First-principles data

Cd1 Cs1 Li1 S2 [I-4m2] was studied in r²SCAN+rVV10, where its cell volume per atom equals 25.2 A^3/atom.
the NV⁻ center in 3C-SiC with C at a back site under (−1, −0.8, +0.5)% strain was studied in ΔSCF r²SCAN, where its ZPL equals 1.014 eV.
WS2 with 10% MoS2, doped with 10^18.5 cm⁻³ Ta, grown at 800 °C with anion share 1 and 10^−2 bar of hydrogen, annealed at 500 °C was studied in r²SCAN (remark: hydrogen from H2 or its compound with the anion, whichever gives it the lower chemical potential), where its decimal logarithm of the hole number density per cubic centimetre equals 17.95, its thermal ionisation energy of the acceptor equals 0.109 eV and its supersaturation of the dopant equals -0.839 eV.
Li13 Mg1 O10 P1 [P-4] was studied in r2SCAN, where its cell volume per atom equals 9.5 A^3/atom.
The (100) surface of Pb4Sc16O19F18 [C2] was studied in DD-RSH-CAM, with the vacuum from r²SCAN+rVV10, where its DD-RSH-CAM ionization potential equals 5.70 eV and its EA (DD-RSH-CAM) equals 1.11 eV.
Mo1 O3 [R3c] was studied in r²SCAN+rVV10, where its cell volume per atom equals 12.8 A^3/atom. When Mo1 O3 (Pnma) is measured, the volume is 12.68 Å³/atom (293 K, diffraction).
S1 Se1 Si1 [I2_12_12_1] was studied in HSE06, where its computed band gap Eg equals 3.46 eV.
Within HSE06, H1 Mo1 O4 Rb3 [I4/mcm] is found to have a computed Eg^dir of 2.96 eV.